r²SCAN+rVV10 run on NaGaOS [Cmc21] finished: bulk modulus B0 = 52 GPa
HSE06, as a correction to r²SCAN+rVV10 run on ZnNiF6 [R-3], (01-12) surface finished: ionization potential from the HSE06 hybrid functional = 11.61 eV, electron affinity (EA) from the HSE06 hybrid functional = 7.89 eV
r²SCAN+rVV10 run on GdSb12As11Te36 [Cm] (remark: the magnetic order is undecided) finished: net magnetic moment μ = 0.12 μB/atom
DFT-r2SCAN run on AgCu2O4 [P21], (100) surface finished: E_surf = 0.97 J/m^2
r²SCAN+rVV10 run on AgHg2BS4 [Pmn21] finished: net magnetic moment μ = 0.00 μB/atom
DFT-HSE06 run on ordered Ga0.5Al1.5O3 [P21/m] finished: calculated band gap = 5.77 eV; vs lab value: Ga0.5Al1.5O3 (alloy, R-3c): band gap 7.88 eV (film, XPS energy-loss onset)
r²SCAN+rVV10 run on Nb5V7O30 [Pm] finished: modulus of rigidity (G) = 50 GPa, E = 134 GPa
r²SCAN+rVV10 run on ZnIn3S4 [P3m1] finished: modulus of rigidity (G) = 15 GPa, E = 39 GPa
DFT-r2SCAN run on RbAgZrTe2S [P21/m] finished: bulk modulus B0 = 29 GPa
r²SCAN+rVV10 run on PtGeTe [Pca21] finished: E_f = -0.50 eV atom⁻¹
DFT-r2SCAN run on La4CuAl3O12 [R-3c] finished: atomic volume = 11.1 Å3/atom
DFT-HSE06 run on B2O2S [P63/mcm] finished: calculated direct gap Eg^dir = 5.37 eV
DD-RSH-CAM, as a correction to r²SCAN+rVV10 run on Mg8SbP3N12 [Cm], (010) surface plane, atoms: as cut finished: E_vac − E_VBM (DD-RSH-CAM) = 4.41 eV, depth of the DD-RSH-CAM conduction band minimum below the vacuum level = -0.41 eV
DFT-HSE06 run on InCl [Pm-3m] finished: calculated direct gap Eg^dir = 1.64 eV
r²SCAN+rVV10 run on LiOH·H2O [C2221], (110) surface plane finished: valence band maximum below the vacuum level = 6.60 eV
DFT-HSE06 run on MgCdZn2S4 [I-4] finished: calculated band gap = 3.22 eV
DFT-r2SCAN run on Mg3V2O8 [R-3m], (02-21) surface finished: E_surf = 1.04 J/m^2
DFT-HSE06 run on Sm2MgZrO6 [P21/c] (remark: 4f levels left out) finished: calculated band gap = 6.05 eV
r²SCAN+rVV10 run on K8Hg2In5VTe16 [P-42m] finished: modulus of rigidity (G) = 13 GPa, E = 33 GPa
DFT-r2SCAN run on KY2Th6Al14Te2 [R-3m] finished: calculated band gap = 0.00 eV
DFT-r2SCAN run on ReO3-type AlF3 finished: atomic volume = 11.6 Å3/atom; vs lab value: AlF3 (R-3c): volume 10.90 Å³/atom (diffraction)
r²SCAN+U+rVV10 run on LuCu3O6 [C2/m], (001) surface finished: E_surf = 0.32 J/m^2
DFT-r2SCAN run on In2Hf3O9 [C2] finished: atomic volume = 11.9 Å3/atom
DFT-r2SCAN run on CaLaIrSn [Pnma] (remark: the magnetic order is undecided) finished: largest local moment = 0.12 μB, Js = 0.08 T, absolute value of the spin polarization at EF = 11 %